Simulation summary

hexagonal tungsten carbide, uniaxially strained by +1.6% along [0001] / PBEsol (remark: without LO-TO splitting) / maximum zone-center phonon frequency (no LO-TO splitting) 606 cm⁻¹
tetradymite-type Sb2SeTe2 / optB88-vdW (remark: without LO-TO splitting) / maximum zone-center phonon frequency (no LO-TO splitting) 173 cm⁻¹; vs observed: highest zone-centre phonon = 168 cm⁻¹ (rhombohedral tetradymite-type, 300 K, polarised micro-Raman)
TaLi7O6 (space group No. 146) / r2SCAN (remark: without LO-TO splitting) / maximum zone-center phonon frequency (no LO-TO splitting) 757 cm⁻¹
Ba3B2Ti3O12 (space group No. 189) / r2SCAN (remark: without LO-TO splitting) / maximum zone-center phonon frequency (no LO-TO splitting) 1327 cm⁻¹
Al5PAs3Sb (space group No. 160) / PBEsol (remark: without LO-TO splitting) / maximum zone-center phonon frequency (no LO-TO splitting) 427 cm⁻¹
zinc blende SiGe, uniaxially strained by +2.25% along [110] / SevenNet-l3i5 (machine-learned potential) (remark: without LO-TO splitting) / maximum zone-center phonon frequency (no LO-TO splitting) 337 cm⁻¹; vs observed: Si0.5Ge0.5 (diamond-type random alloy, Fd-3m): highest zone-centre phonon = 490 cm⁻¹ (film, 300 K, Raman scattering)
double perovskite strontium aluminum tantalate, uniaxially strained by -1.2% along [001] / PET-OMat-S (machine-learned potential) (remark: without LO-TO splitting) / maximum zone-center phonon frequency (no LO-TO splitting) 841 cm⁻¹
Al4Sc5Y (space group No. 123) / PET-OMat-S (machine-learned potential) (remark: without LO-TO splitting) / maximum zone-center phonon frequency (no LO-TO splitting) 278 cm⁻¹